First-principles data

[r²SCAN] NiCu2Zn (space group P4/mmm) (remark: doubtful): average Fermi velocity = 6.575 10⁵ m/s
[LDA] MnNiPdPt (space group Pmmm, No. 47) (remark: doubtful): average Fermi velocity = 2.721 10⁵ m/s
[PBEsol] ZnSiSb2 (space group P4/mmm): average Fermi velocity = 10.46 10⁵ m/s
[PBEsol] SnGe (space group P63/mmc) (remark: doubtful): average Fermi velocity = 10.52 10⁵ m/s
[PBE+SOC] L10 AuCu (remark: doubtful): average Fermi velocity = 9.208 10⁵ m/s
[r2SCAN+rVV10] CuNiPdZn (space group F4̄3m, No. 216): average Fermi velocity = 7.572 10⁵ m/s
[PBE] TaNbC2 (space group P4/mmm), on the lattice of TaNbN2 (remark: doubtful): average Fermi velocity = 8.808 10⁵ m/s
[TPSS] BaPb (space group Cmcm, No. 63) (remark: doubtful): average Fermi velocity = 3.563 10⁵ m/s
[LDA+U] EuHfP₂ (space group R3̄m, No. 166), pressure: 1.5 GPa: average Fermi velocity = 4.937 10⁵ m/s, highest spin moment of any atom = 6.637 μ_B
[PBE] NiAs-type MoN (space group P63/mmc) (remark: doubtful): average Fermi velocity = 3.518 10⁵ m/s
[PBE] Heusler FeCo2In (space group Fm-3m), -1% uniaxial strain along [111]: average Fermi velocity = 5.624 10⁵ m/s, highest spin moment of any atom = 2.858 μ_B
[r2SCAN+D3(BJ)] AuLiSnZn (space group F4̄3m, No. 216) (remark: doubtful): average Fermi velocity = 11.32 10⁵ m/s
[PBEsol] cobalt monoselenide (CoSe) (space group P6₃/mmc, No. 194), under uniaxial strain of +0.5% in the [0001] direction (remark: doubtful): average Fermi velocity = 3.192 10⁵ m/s
[PBE] L12 Al₃Lu, -1% (001) biaxial strain (remark: doubtful): average Fermi velocity = 6.986 10⁵ m/s
[revPBE] nickel monoarsenide (NiAs) (space group Fm3̄m, No. 225) (remark: doubtful): average Fermi velocity = 7.428 10⁵ m/s
[WC] Heusler Co₂FeSi: average Fermi velocity = 2.551 10⁵ m/s, highest spin moment of any atom = 2.691 μ_B [measured: ordered moment = 2.6 μB (L2_1 full Heusler, for Fe, 300 K, XMCD at L2)]
[LDA] rock-salt silver monofluoride: average Fermi velocity = 2.134 10⁵ m/s
[PBEsol] NiAgCu2 (space group P4mm): average Fermi velocity = 4.872 10⁵ m/s
[LDA] LiErSe2 (space group R-3m), -1.2% biaxial strain in the (0001) plane: average Fermi velocity = 0.352 10⁵ m/s, highest spin moment of any atom = 2.625 μ_B
[PBEsol] tantalum mononitride (TaN) (space group P6₃mc, No. 186) (remark: doubtful): average Fermi velocity = 3.138 10⁵ m/s
[PBE] 1T-platinum(IV) selenide (space group P3̄m1, No. 164) (remark: doubtful): average Fermi velocity = 4.298 10⁵ m/s
[PW91] Al₂Ni (space group P3̄m1, No. 164), uniaxial ε_[0001] = -2.4%, ε_⊥ = 0 (remark: doubtful): average Fermi velocity = 5.968 10⁵ m/s
[LDA] CuNb (space group Pm3̄m, No. 221): average Fermi velocity = 4.232 10⁵ m/s
[TPSS] hcp magnesium metal (remark: doubtful): average Fermi velocity = 8.883 10⁵ m/s
[PBEsol] MnRhCoSn (space group F-43m), at 15 GPa: average Fermi velocity = 6.110 10⁵ m/s, highest spin moment of any atom = 3.368 μ_B
[SCAN] GeSi (space group P6₃/mmc, No. 194): average Fermi velocity = 12.04 10⁵ m/s, structural energy difference relative to the P3m1 form = 407.4 meV/atom
[r²SCAN] Mo₃Ni (space group Pm3̄m, No. 221), with the lattice vectors of Fe₃Ni: average Fermi velocity = 7.276 10⁵ m/s, highest spin moment of any atom = 0.000 μ_B
[PBE+D3(BJ)] GaAl2 (space group I4/mmm): average Fermi velocity = 13.16 10⁵ m/s
[PBEsol] SbSe₃ (space group P4/mmm, No. 123), +3.6% shear, axes [001] and [100] (remark: doubtful): average Fermi velocity = 10.55 10⁵ m/s
[r²SCAN] BrO₂Sb (space group P4/mmm, No. 123): average Fermi velocity = 2.304 10⁵ m/s
[r²SCAN] CoNiSnSi (space group P4mm), -0.5% biaxial strain in the (001) plane: average Fermi velocity = 3.573 10⁵ m/s, E_strained − E_unstrained = 0.469 meV/atom, average of the two in-plane principal stresses (tension taken as positive) = -0.936 GPa
[PBEsol] barium monogermanide (BaGe) (space group Cmcm, No. 63), with the lattice vectors of BaPb (remark: doubtful): average Fermi velocity = 4.566 10⁵ m/s